Formula & Space group & Case & Theory & Remark & Result & experimental value \\
\hline
Fe$_5$Ni$_6$Ge & C2/m, no. 12 & - & MACE-MPA-0 (machine-learned potential) & - & Hill-averaged shear modulus G$_H$ 79.46 GPa; isotropic Young's modulus in the Voigt–Reuss–Hill (VRH) scheme 207.2 GPa; Poisson's ratio (Hill) 0.303; longitudinal wave velocity of the polycrystalline aggregate 5.771 km/s; transverse sound velocity v$_t$ of the polycrystalline aggregate 3.066 km/s; θ$_D$ from elastic constants 451.6 K & - \\
Cr6FeNi5 & Immm & - & MEAM (force field) & - & Hill-averaged shear modulus G$_H$ 90.48 GPa; isotropic Young's modulus in the Voigt–Reuss–Hill (VRH) scheme 235.5 GPa; Poisson's ratio (Hill) 0.301; longitudinal wave velocity of the polycrystalline aggregate 6.312 km/s; transverse sound velocity v$_t$ of the polycrystalline aggregate 3.366 km/s; θ$_D$ from elastic constants 496.6 K & - \\
NbPt$_2$Ni & I4/mmm, no. 139 & - & PET-OMat-S (machine-learned potential) & - & Hill-averaged shear modulus G$_H$ 94.25 GPa; isotropic Young's modulus in the Voigt–Reuss–Hill (VRH) scheme 249.1 GPa; C11 304.6 GPa; C12 199.9 GPa; C13 187.8 GPa; C33 331.6 GPa & - \\
IrRhZnAl & P$\bar{4}$3m, no. 215 & - & PET-OMAD-S (machine-learned potential) & - & Hill-averaged shear modulus G$_H$ 100.2 GPa; isotropic Young's modulus in the Voigt–Reuss–Hill (VRH) scheme 259.0 GPa; highest phonon frequency at q = 0 for the cell used in the calculation 364.0 cm-1; energy relative to the ordered F$\bar{4}$3m structure -2.759 meV/atom; Poisson's ratio (Hill) 0.292; longitudinal wave velocity of the polycrystalline aggregate 5.294 km/s & - \\
Ti$_4$MnAu$_3$ & P4/mmm, no. 123 & - & MACE-MPA-0 (machine-learned potential) & - & Hill-averaged shear modulus G$_H$ 31.11 GPa; isotropic Young's modulus in the Voigt–Reuss–Hill (VRH) scheme 86.26 GPa; C11 174.0 GPa; C12 81.08 GPa; C13 122.1 GPa; C33 142.7 GPa & - \\
BaSrIn2P2 & P-3m1 & - & MACE-MPA-0 (machine-learned potential) & - & Hill-averaged shear modulus G$_H$ 21.37 GPa; isotropic Young's modulus in the Voigt–Reuss–Hill (VRH) scheme 53.96 GPa; C11 68.77 GPa; C12 20.75 GPa; C13 24.54 GPa; C33 63.99 GPa & - \\
ordered Rb$_{0.5}$K$_{2.5}$P & P3m1, no. 156 & - & DFT (r2SCAN) & - & Hill-averaged shear modulus G$_H$ 7.31 GPa; isotropic Young's modulus in the Voigt–Reuss–Hill (VRH) scheme 18.97 GPa; C11 27.75 GPa; C12 13.96 GPa; C13 5.90 GPa & - \\
Rb$_3$K$_2$AgSb$_2$ & R$\bar{3}$m, no. 166 & - & PET-OMAD-S (machine-learned potential) & - & Hill-averaged shear modulus G$_H$ 7.40 GPa; isotropic Young's modulus in the Voigt–Reuss–Hill (VRH) scheme 19.05 GPa; C11 29.50 GPa; C12 10.98 GPa; C13 3.90 GPa; C33 37.02 GPa & - \\
Fe$_6$Al$_2$PN & C2/m, no. 12 & - & PET-OMat-S (machine-learned potential) & - & Hill-averaged shear modulus G$_H$ 54.78 GPa; isotropic Young's modulus in the Voigt–Reuss–Hill (VRH) scheme 145.8 GPa; Poisson's ratio (Hill) 0.331; longitudinal wave velocity of the polycrystalline aggregate 5.924 km/s; transverse sound velocity v$_t$ of the polycrystalline aggregate 2.981 km/s; θ$_D$ from elastic constants 438.5 K & - \\
LiScZr$_2$O$_6$ & R3, no. 146 & - & DFT-PBEsol & - & Hill-averaged shear modulus G$_H$ 72.95 GPa; isotropic Young's modulus in the Voigt–Reuss–Hill (VRH) scheme 185.4 GPa; C11 247.3 GPa; C12 105.7 GPa; C13 78.36 GPa & - \\
AuCuS & Cmcm & - & MACE-MPA-0 (machine-learned potential) & - & Hill-averaged shear modulus G$_H$ 18.45 GPa; isotropic Young's modulus in the Voigt–Reuss–Hill (VRH) scheme 49.64 GPa; highest phonon frequency at q = 0 for the cell used in the calculation 347.1 cm-1; Poisson's ratio (Hill) 0.345; longitudinal wave velocity of the polycrystalline aggregate 3.043 km/s; transverse sound velocity v$_t$ of the polycrystalline aggregate 1.480 km/s & - \\
LaW$_2$SiGeC & P4mm, no. 99 & lattice parameters set to LaCr$_2$SiGeC values & PET-OMat-S (machine-learned potential) & - & Hill-averaged shear modulus G$_H$ 122.0 GPa; isotropic Young's modulus in the Voigt–Reuss–Hill (VRH) scheme 316.7 GPa; C11 510.4 GPa; C12 136.8 GPa; C13 180.7 GPa; C33 355.4 GPa & - \\
MgLa2HfO6 & R3 & - & SevenNet-l3i5 (machine-learned potential) & - & Hill-averaged shear modulus G$_H$ 64.39 GPa; isotropic Young's modulus in the Voigt–Reuss–Hill (VRH) scheme 161.2 GPa; C11 245.4 GPa; C12 116.2 GPa; C13 52.55 GPa; C33 125.8 GPa & - \\
MnFe$_8$Co$_3$Ni$_4$ & P4mm, no. 99 & - & PET-OMat-S (machine-learned potential) & - & Hill-averaged shear modulus G$_H$ 67.96 GPa; isotropic Young's modulus in the Voigt–Reuss–Hill (VRH) scheme 174.3 GPa; C11 263.3 GPa; C12 16.01 GPa; C13 110.7 GPa; C33 204.6 GPa & - \\
LaTlTe$_2$ & R$\bar{3}$m, no. 166 & - & MACE-MPA-0 (machine-learned potential) & - & Hill-averaged shear modulus G$_H$ 15.39 GPa; isotropic Young's modulus in the Voigt–Reuss–Hill (VRH) scheme 39.27 GPa; C11 54.44 GPa; C12 17.24 GPa; C13 19.47 GPa; C33 43.17 GPa & - \\
Co$_2$NiGa & P4/mmm, no. 123 & - & DFT-PBEsol & doubtful: the cell is unstable against strain in DFT & Hill-averaged shear modulus G$_H$ 66.51 GPa; isotropic Young's modulus in the Voigt–Reuss–Hill (VRH) scheme 180.2 GPa; C11 253.3 GPa; C12 211.5 GPa; C13 168.8 GPa; C33 260.3 GPa & - \\
La$_2$MnIr$_3$P$_4$ & P$\bar{4}$m2, no. 115 & - & SevenNet-0 (machine-learned potential) & - & Hill-averaged shear modulus G$_H$ 22.74 GPa; isotropic Young's modulus in the Voigt–Reuss–Hill (VRH) scheme 63.50 GPa; C11 144.5 GPa; C12 110.4 GPa; C13 78.41 GPa; C33 114.4 GPa & - \\
Ru$_3$Pd$_3$Al$_5$Ge & Cmm2, no. 35 & - & PET-OMAD-S (machine-learned potential) & - & Hill-averaged shear modulus G$_H$ 85.58 GPa; isotropic Young's modulus in the Voigt–Reuss–Hill (VRH) scheme 221.7 GPa; Poisson's ratio (Hill) 0.295; longitudinal wave velocity of the polycrystalline aggregate 5.895 km/s; transverse sound velocity v$_t$ of the polycrystalline aggregate 3.179 km/s; θ$_D$ from elastic constants 443.0 K & - \\
TiCrIrZn & F$\bar{4}$3m, no. 216 & - & PET-OMat-S (machine-learned potential) & - & Hill-averaged shear modulus G$_H$ 84.70 GPa; isotropic Young's modulus in the Voigt–Reuss–Hill (VRH) scheme 219.7 GPa; C11 246.9 GPa; C12 147.2 GPa; C44 120.8 GPa; Poisson's ratio (Hill) 0.297 & - \\
Zn2ScPd3 & P4/mmm & - & PET-OMat-S (machine-learned potential) & - & Hill-averaged shear modulus G$_H$ 33.51 GPa; isotropic Young's modulus in the Voigt–Reuss–Hill (VRH) scheme 92.18 GPa; C11 140.1 GPa; C12 128.0 GPa; C13 93.49 GPa; C33 203.7 GPa & - \\
CoPdFe$_6$Pt$_2$Ni$_6$ & Cm, no. 8 & - & PET-OMat-S (machine-learned potential) & - & Hill-averaged shear modulus G$_H$ 115.3 GPa; isotropic Young's modulus in the Voigt–Reuss–Hill (VRH) scheme 298.7 GPa; Poisson's ratio (Hill) 0.295; longitudinal wave velocity of the polycrystalline aggregate 5.941 km/s; transverse sound velocity v$_t$ of the polycrystalline aggregate 3.202 km/s; θ$_D$ from elastic constants 471.9 K & - \\
YPt$_2$Si & P6$_3$/mmc, no. 194 & - & PET-OMat-S (machine-learned potential) & - & Hill-averaged shear modulus G$_H$ 50.02 GPa; isotropic Young's modulus in the Voigt–Reuss–Hill (VRH) scheme 133.6 GPa; C11 224.8 GPa; C12 149.9 GPa; C13 83.27 GPa; C33 171.5 GPa & - \\
HfSi$_3$C$_4$ & P$\bar{4}$3m, no. 215 & Imm2 configuration, 50% heteroatomic pairs & GFN1-xTB (tight binding) & - & Hill-averaged shear modulus G$_H$ 75.73 GPa; isotropic Young's modulus in the Voigt–Reuss–Hill (VRH) scheme 198.4 GPa; highest phonon frequency at q = 0 for the cell used in the calculation 735.2 cm-1; energy relative to the ordered Amm2 structure -11.40 meV/atom; Poisson's ratio (Hill) 0.310; longitudinal wave velocity of the polycrystalline aggregate 7.255 km/s & - \\
fcc cobalt & - & - & MACE-MPA-0 (machine-learned potential) & - & Hill-averaged shear modulus G$_H$ 105.5 GPa; isotropic Young's modulus in the Voigt–Reuss–Hill (VRH) scheme 270.4 GPa; C11 292.7 GPa; C12 162.9 GPa; C44 146.1 GPa; Poisson's ratio (Hill) 0.281 & Young's modulus = 199.7 GPa (β (fcc), 298 K), C11 = 225 GPa (298 K), C12 = 160 GPa (298 K), C44 = 92 GPa (298 K), Poisson's ratio = 0.337 (β (fcc), 298 K); Co (hcp, P63/mmc): shear modulus = 76.4 GPa \\
In$_4$Ga$_2$Sb$_3$As$_3$ & P$\bar{4}$m2, no. 115 & - & DFT (r2SCAN) & - & Hill-averaged shear modulus G$_H$ 27.71 GPa; isotropic Young's modulus in the Voigt–Reuss–Hill (VRH) scheme 70.68 GPa; C11 93.37 GPa; C12 24.57 GPa; C13 39.41 GPa; C33 78.73 GPa & - \\
NiAgCo3 & Cm & - & MACE-MPA-0 (machine-learned potential) & - & Hill-averaged shear modulus G$_H$ 57.45 GPa; isotropic Young's modulus in the Voigt–Reuss–Hill (VRH) scheme 154.2 GPa; Poisson's ratio (Hill) 0.342; longitudinal wave velocity of the polycrystalline aggregate 5.097 km/s; transverse sound velocity v$_t$ of the polycrystalline aggregate 2.500 km/s; θ$_D$ from elastic constants 361.1 K & - \\
MgPb3Sn2Se6 & P3m1 & - & DFT-PBEsol & - & Hill-averaged shear modulus G$_H$ 29.73 GPa; isotropic Young's modulus in the Voigt–Reuss–Hill (VRH) scheme 75.81 GPa; C11 91.12 GPa; C12 33.30 GPa; C13 43.43 GPa; C33 83.12 GPa & - \\
LiGeNO & Pmmn, no. 59 & - & DFT-PBEsol & - & Hill-averaged shear modulus G$_H$ 112.4 GPa; isotropic Young's modulus in the Voigt–Reuss–Hill (VRH) scheme 266.6 GPa; Poisson's ratio (Hill) 0.186; longitudinal wave velocity of the polycrystalline aggregate 7.474 km/s; transverse sound velocity v$_t$ of the polycrystalline aggregate 4.642 km/s & - \\
C10H7Sb3 & P-1 & - & rVV10 & - & Hill-averaged shear modulus G$_H$ 2.68 GPa; isotropic Young's modulus in the Voigt–Reuss–Hill (VRH) scheme 7.42 GPa; Poisson's ratio (Hill) 0.383 & - \\
Pt$_2$CuAl$_4$ & I4/mmm, no. 139 & - & PET-OMat-S (machine-learned potential) & - & Hill-averaged shear modulus G$_H$ 37.76 GPa; isotropic Young's modulus in the Voigt–Reuss–Hill (VRH) scheme 102.1 GPa; C11 186.6 GPa; C12 75.49 GPa; C13 84.63 GPa; C33 172.4 GPa & - \\
diyttrium carbide (Y$_2$C) & R$\bar{3}$m, no. 166 & - & CHGNet 0.3.0 (machine-learned potential) & - & Hill-averaged shear modulus G$_H$ 10.23 GPa; isotropic Young's modulus in the Voigt–Reuss–Hill (VRH) scheme 28.25 GPa; C11 96.20 GPa; C12 45.61 GPa; C13 22.30 GPa; C33 36.42 GPa & - \\
CoNi5Al & I4mm & - & EAM (force field) & doubtful: it relaxed to a cell whose proportions differ from the given one's by over 8% & Hill-averaged shear modulus G$_H$ 55.91 GPa; isotropic Young's modulus in the Voigt–Reuss–Hill (VRH) scheme 144.6 GPa; C11 223.0 GPa; C12 38.83 GPa; C13 92.34 GPa; C33 158.0 GPa & - \\